DFT results

1. cristobalite-type germanium dioxide (P4_12_12), +1% uniaxial strain along [100]: HSE lattice parameter c 7.202 Å, mass density 3.679 g/cm3, average nearest-neighbour interatomic distance 1.736 Å, d_min(Ge–first shell) 1.735 Å, maximum first-shell Ge–neighbour separation r_max 1.738 Å, average Poisson strain -0.095 % [experiment: unstrained GeO2 (phase not stated): density 4.228 g/cm³ (298 K); unstrained GeO2 (α-cristobalite type, P41212): a = 4.99, c = 7.06 Å]
2. triclinic Cu2Mo2O7 (P-1): GGA-PBEsol (remark: doubtful) lattice parameter c 7.349 Å
3. tetragonal xenon tetrafluoride (I4/m): HSE06+D3 (remark: doubtful: two programs disagree under rVV10) lattice parameter c 5.463 Å
4. rhombohedral BiInSe2 (R3m), +0.5% uniaxial strain along [1-100]: r2SCAN+rVV10 lattice parameter c 23.38 Å, mass density 6.832 g/cm3, average nearest-neighbour interatomic distance 2.960 Å, d_min(Se–first shell) 2.893 Å, maximum first-shell Se–neighbour separation r_max 3.030 Å, average Poisson strain -0.163 %
5. tetragonal Ni3P2 (P-4m2), +2% uniaxial strain along [100]: r²SCAN lattice parameter c 5.764 Å, mass density 6.535 g/cm3, average nearest-neighbour interatomic distance 2.192 Å, d_min(P–first shell) 2.183 Å, maximum first-shell P–neighbour separation r_max 2.374 Å, average Poisson strain -0.772 %
6. tetragonal bismuth oxytelluride (I4/mmm), +2.4% biaxial strain in the (100) plane: r²SCAN lattice parameter c 13.10 Å, mass density 9.132 g/cm3, average nearest-neighbour interatomic distance 2.566 Å, d_min(O–first shell) 2.335 Å, maximum first-shell O–neighbour separation r_max 2.376 Å, strain perpendicular to the (100) plane -1.748 % [experiment: unstrained Bi2O2Te (tetragonal layered, I4/mmm): a = 3.98, c = 12.7 Å]
7. tetragonal Al2Ga2Lu (I4/mmm), +2% biaxial strain in the (001) plane: r²SCAN (remark: doubtful) lattice parameter c 10.93 Å
8. trigonal AlAs3Ga3P (P3m1), +1% biaxial strain in the (10-10) plane: r²SCAN lattice parameter c 13.18 Å, mass density 4.546 g/cm3, average nearest-neighbour interatomic distance 2.423 Å, d_min(P–first shell) 2.389 Å, maximum first-shell P–neighbour separation r_max 2.419 Å, strain perpendicular to the (10-10) plane -0.529 %
9. orthorhombic ClCuO (Pna2_1): r2SCAN+D3(BJ) (remark: doubtful) lattice parameter c 11.28 Å
10. rhombohedral AgCl6Mo (R-3), +1% uniaxial strain along [1-100]: r²SCAN lattice parameter c 17.10 Å, mass density 3.617 g/cm3, average nearest-neighbour interatomic distance 2.384 Å, d_min(Cl–first shell) 2.338 Å, maximum first-shell Cl–neighbour separation r_max 2.346 Å, average Poisson strain -0.279 %
11. Al7PSb6 (I-4m2), +1.5% uniaxial strain along [100]: HSE lattice parameter c 42.15 Å, mass density 4.008 g/cm3, average nearest-neighbour interatomic distance 2.618 Å, d_min(P–first shell) 2.473 Å, maximum first-shell P–neighbour separation r_max 2.491 Å, average Poisson strain -0.379 %
12. rhombohedral carbon dioxide (R-3m), at 1 GPa: HSE06+D3 (remark: doubtful: two programs disagree under rVV10) lattice parameter c 5.297 Å, volume change -10.40 %
13. rhombohedral ErKO2 (R-3m), -0.8% uniaxial strain along [0001]: GGA-PBEsol lattice parameter c 18.26 Å [experiment: unstrained ErKO2 (R-3m): a = 3.43, c = 18.58 Å]
14. tetragonal Ca2Cu2O2S2Zn (I4/mmm), -1.5% biaxial strain in the (100) plane: r²SCAN lattice parameter c 16.82 Å, mass density 4.763 g/cm3, average nearest-neighbour interatomic distance 2.246 Å, d_min(O–first shell) 1.930 Å, maximum first-shell O–neighbour separation r_max 1.980 Å, strain perpendicular to the (100) plane 1.049 %
15. Bi2Te3-type indium(III) telluride, +0.75% uniaxial strain along [11-20]: r2SCAN+D3(BJ) lattice parameter c 29.25 Å, mass density 6.579 g/cm3, average nearest-neighbour interatomic distance 2.928 Å, d_min(In–first shell) 2.877 Å, maximum first-shell In–neighbour separation r_max 3.154 Å, average Poisson strain -0.263 % [experiment: In2Te3 (tetradymite type, R-3m): a = 4.27, c = 29.65 Å (high-pressure phase); unstrained In2Te3 (β, sphalerite, F-43m): density 5.73 g/cm³]